Simulation summary

MnPd2Li(110) surface in Fm-3m, cubic, 4.3 Å thin film; DFT (PBEsol); near-EF spin polarization -5.98 %; maximum local spin moment 3.908 Bohr magnetons
AlBN2(010) surface in Pmc2_1, orthorhombic, 15.0 Å thin film; DFT (PBEsol); calculated smallest valence-to-conduction band gap at the same k-point 2.165 eV
RuCuAl4 in I422, (100) surface, 8.9 Å film; DFT (PBE) (remark: doubtful: it includes the strain energy of another functional's geometry); surface energy σ 1.64 J m-2
Ba2HgBi2 in Ibam, orthorhombic; DFT (PBEsol); lattice parameter along the a axis 7.331 angstrom; length of lattice vector b 14.47 angstrom; c-axis lattice parameter 7.264 angstrom; density 7.699 g/cm³; mean NN distance 3.159 angstrom; mean interatomic distance between barium and its 8 nearest neighbouring atoms 3.588 angstrom
Ti3Pt3Ge2Si(100) surface in I-4m2, tetragonal, 4.2 Å thin film; DFT (PBE); mean NN distance 2.488 angstrom; film thickness measured between the outermost atomic centers 3.725 angstrom; minimum nearest-neighbour distance 2.385 angstrom
SnSi4C5 in R3m, neutral Sn-on-Si antisite (site 1 of 4), 40-atom cell, from the pure elements; SevenNet-l3i5 (machine-learned potential); ΔEf 2.63 eV
ordered Cd0.25Hg0.75Br2 in Pmm2, orthorhombic; DFT-LDA; heat of formation -0.83 eV atom⁻¹
InGaSSe in P3m1, sheet, 4 layers; PBE+D3(BJ); cleavage energy Ecl 0.31 J m-2
ordered InSe0.75S0.25 in Pm-3m, cubic; DFT-LDA; electronic DOS in a window of about ±0.4 eV centered on the Fermi energy 0.466 states/eV per atom; maximum phonon frequency at Γ (simulation cell) 162.7 cm⁻¹
AuInSe2, freestanding sheet; DFT (PBEsol) (remark: doubtful); electron work function 4.52 eV
AlGa2As3(11-20) surface in P3m1, trigonal, 6.0 Å thin film; DFT-LDA (remark: doubtful: it includes the strain energy of another functional's geometry); surface energy σ 0.89 J m-2
GaAl5 in C2/m, monoclinic; PBE+rVV10L; electronic DOS in a window of about ±0.2 eV centered on the Fermi energy 0.405 states/eV per atom
Sn2CGe in P-4m2, Al substituting for Sn, 1 in 16; r2SCAN meta-GGA; electronic DOS in a window of about ±0.4 eV centered on the Fermi energy 0.176 states/eV per atom
LiCl in P63mc; HSE06 hybrid DFT; calculated band-gap energy 7.26 eV [measured: LiCl (rock salt, Fm-3m): band gap 9.4 eV (mostly low-temperature values)]
Zr2TiSnN4Cl4 in Fmm2, orthorhombic; r2SCAN+rVV10; effective mass of electrons 0.83 m_e
BeMg2S2Se in P3m1, trigonal, neutral Be-site vacancy (VBe), periodic cell with 24 atoms; revPBE; calculated widest band gap in the vicinity of the Fermi level 2.682 eV; calculated E_gap (HOMO-LUMO) 0.079 eV
1T-SnSe2 in P-3m1, sheet, 1 layer; PBE0@PBE; E_vac − E_CBM 4.73 eV [measured: SnSe2 (P-3m1): electron affinity 5.18 eV (n-type)]
ordered Si0.375Ge0.625 in P-43m, cubic; DFT (PBEsol); maximum phonon frequency at Γ (simulation cell) 400.3 cm⁻¹; ΔH_mix from the Fd-3m end members Ge and Si 11.98 meV/atom
BiSeCl in Pnma, orthorhombic; DFT (PBEsol); lattice parameter along the a axis 12.75 angstrom; length of lattice vector b 4.070 angstrom; c-axis lattice parameter 7.281 angstrom
ordered Ta0.5Nb0.5WS4 in Pmm2, orthorhombic, Bi atom occupying a W lattice site (BiW) (site 2 of 2), 1-in-4 replacement; PET-OMat-S (machine-learned potential) (remark: doubtful: it includes the strain energy of another functional's geometry); substitutional energy 5.12 eV
rock-salt NbC in Fm-3m, cubic; DFT (PBEsol); heat of formation -0.64 eV atom⁻¹ [measured: formation enthalpy -33.7 kcal/mol (cubic face-centered)]
PbGe2C(11-20) surface in P-6m2, hexagonal, 9.8 Å thin film; DFT-LDA; electron work function 4.18 eV
TaWMo2 in Fm-3m, Ag substituting for Mo, 1 in 16; DFT (PBEsol); substitutional energy 2.19 eV
L11 PtCu(11-20) surface in R-3m, rhombohedral, 5.4 Å thin film; MACE-MPA-0 (machine-learned potential); surface energy σ 1.82 J m-2
hafnon (HfSiO4), (110) surface, 6.9 Å thin film; DFT-LDA; surface energy σ 1.64 J m-2
TaNbWSe4S2, neutral S-site vacancy (VS) (next to 2 Ta and 1 W) in a sheet, supercell size: 27 atoms, reference: pure elements; DFT (PBE) (remark: doubtful: it includes the strain energy of another functional's geometry); ΔEf 2.92 eV
NaCl-type SrTe(110) surface, 11.9 Å thin film; WC; calculated band-gap energy 1.55 eV [measured: bulk SrTe (Fm-3m): smallest direct gap 3.6 eV (optical spectroscopy)]
BiSbS3 in R3m, rhombohedral; PBE+D3(BJ); heat of formation -0.41 eV atom⁻¹
CdCl2 in R-3m, rhombohedral, freestanding sheet, 4-layer stack; vdW-DF-cx (remark: doubtful); directionally averaged hole effective mass (harmonic mean) 4.472 m_e
LiAlS2(11-20) surface in R3m, rhombohedral, 9.5 Å thin film; PBE+D3(BJ); calculated band-gap energy 2.11 eV
ordered FeSe0.5Te0.5 in P-6m2, hexagonal; PET-OMat-S (machine-learned potential); bulk modulus K 60 GPa
Ga6As5Bi in Cm, monoclinic, Ge atom occupying a Ga lattice site (GeGa) (site 2 of 6), 1-in-18 replacement; DFT (PBE) (remark: doubtful); substitutional energy 0.87 eV